Calculated properties

LiCa4As2Te in I4/mcm / PBE / cell volume per atom 27.7 A^3/atom
Cs2CoCl6 in I4/mmm / r2SCAN+U+rVV10 / cell volume per atom 28.2 A^3/atom
Li3AlSb2 in I-42d / PBE / cell volume per atom 22.7 A^3/atom
Tm3Pd4Ge4 in Immm / r2SCAN / cell volume per atom 18.1 A^3/atom [lab value: volume 18.25 Å³/atom (diffraction)]